DFT results

At the PBE level, antifluorite potassium hexabromoplatinate (pressurized to 2 GPa) shows an average volume per atom of 29.5 Å3/atom. Experiment gives K2PtBr6 (Fm-3m) at ambient pressure a volume of 30.80 Å³/atom (diffraction).
According to SevenNet-0 (machine-learned potential), Zr2CSn MAX phase (space group P63/mmc) (+0.75% biaxial strain in the (0001) plane) has an average volume per atom of 18.4 Å3/atom.
At the PBEsol level, orthorhombic PdPt5Ge2Si (space group #38) (pressurized to 9 GPa) shows an average volume per atom of 14.3 Å3/atom.
According to PBE, B82 InNi2 (pressurized to 2 GPa) has an average volume per atom of 14.0 Å3/atom. In the lab, InNi2 (P63/mmc) at ambient pressure shows a volume of 12.97 Å³/atom (diffraction).
At the PBE level, orthorhombic WRuIr2O8 (tungsten ruthenium iridium oxide) (space group #65) (biaxially strained by -0.5% in the (010) plane) shows an average volume per atom of 11.1 Å3/atom.
At the MACE-MPA-0 (machine-learned potential) level, tetragonal Sn2ZrTiO6 (tin zirconium titanium oxide) (space group #99) shows an average volume per atom of 15.1 Å3/atom.
At the r2SCAN+D3(BJ) level, rhombohedral Sb2Te3 (antimony(III) telluride) (space group #166) (pressurized to 2 GPa) shows an average volume per atom of 31.0 Å3/atom. Experiment gives Sb2Te3 (R-3m) at ambient pressure a volume of 31.24 Å³/atom (diffraction).
According to PET-OMat-S (machine-learned potential), tetragonal intermetallic Fe3PtCo2 (space group #123) has an average volume per atom of 12.3 Å3/atom.
According to PBEsol, hexagonal TiTaN2 (titanium tantalum nitride) (space group #187) (pressurized to 2 GPa) has an average volume per atom of 9.8 Å3/atom.
At the CHGNet 0.3.0 (machine-learned potential) level, monoclinic SiGe (space group #8) (biaxially strained by +1% in the (001) plane) shows an average volume per atom of 22.2 Å3/atom.
According to PBEsol, tetragonal YTaO4 (yttrium tantalate) (space group #115) has an average volume per atom of 11.2 Å3/atom. In the lab, YTaO4 (P2/c) shows a volume of 12.22 Å³/atom (diffraction).
At the PBE level, tetragonal perovskite potassium niobium oxide (ε_[100] = +2.4%, uniaxial) shows an average volume per atom of 13.6 Å3/atom. Experiment gives unstrained KNbO3 (P4mm) a volume of 12.98 Å³/atom (diffraction).